Calculated properties

GeSb₂Se₂Te₂, sheet by LDA (remark: doubtful) -> ionization potential 6.10 eV
Al5P3As2 in Imm2, (100) surface, 7.9 Å film by GGA-PBE -> ionization potential 5.59 eV
Hf₂ZrTiS₈ in P2/m, sheet, number of layers: 2 by vdW-DF-C09 -> ionization potential 6.20 eV
ScBiSb₂Te₆ in Cm, sheet, number of layers: 2 by rVV10 (remark: doubtful) -> ionization potential 5.61 eV
ScGaO₃ in Pnma, (001) face, 10.0 Å slab by r²SCAN -> ionization potential 6.64 eV
InGaAlN3 in P3m1, (11-20) surface, 6.6 Å film by GGA-PBE -> ionization potential 5.41 eV
GaAl₂As₃ in P3m1, (112̄0) face, 10.1 Å slab by GGA-PBE -> ionization potential 5.08 eV
MgCdTe₂ in P3m1, (112̄0) face, 6.8 Å slab by LDA -> ionization potential 5.79 eV
ZnTe, (10-10) film, ~7 Å thick, outermost Te replaced by S by GGA-PBEsol -> ionization potential 5.87 eV
Al₂PAs in P3m1, (112̄0) face, 7.9 Å slab by GGA-PBE -> ionization potential 5.80 eV
Ga₃Al₂As₄Sb in R3m, (112̄0) face, 8.2 Å slab by GGA-PBEsol -> ionization potential 5.00 eV
Ag₂Se in Cmcm, (100) face, 6.8 Å slab by HSE06@PBE -> ionization potential 5.74 eV
TiPdSi in F4̄3m, (110) face, 4.1 Å slab by GGA-PBEsol -> ionization potential 4.26 eV
GeCrTe₃, sheet by GGA-PBE -> ionization potential 4.81 eV
BaCa₂F₆ in P3̄m1, (101̄0) face, 10.5 Å slab by GGA-PBEsol -> ionization potential 6.93 eV
Si, (111) face, 9.4 Å layer with hydrogen surface passivation by HSEsol -> ionization potential 5.23 eV
2H-Ge, (101̄0) face, 13.8 Å layer with hydrogen surface passivation by GGA-PBEsol -> ionization potential 4.16 eV
Sn₂GeSb₆Te₁₂, sheet by HSE06@PBE -> ionization potential 5.06 eV
3R-WS₂ in R3m, sheet, 1L by HSE -> ionization potential 6.06 eV; vs experiment: WS2 (R3m): ionisation energy = 5.74 eV (film, 1 layer)
Al₂TeSe, As_{Te} defect (site 3 of 3) in a sheet, 11.1% As doping by GGA-PBE -> ionization potential 5.23 eV
HfZrSnS₆, sheet by GGA-PBEsol -> ionization potential 6.55 eV
Mg2Zn3Te5 in R3m, (010) surface, 8.7 Å film by PBE+U -> ionization potential 5.61 eV
MgS₂ in R3̄m, (112̄0) face, 21.9 Å slab by GGA-PBE -> ionization potential 5.15 eV
wurtzite GaN in P63mc, (10-10) surface, 11.0 Å film by GGA-PBE -> ionization potential 5.73 eV; vs experiment: GaN (P63mc): ionisation energy = 7.5 eV (p-type; sum of electron affinity and band gap)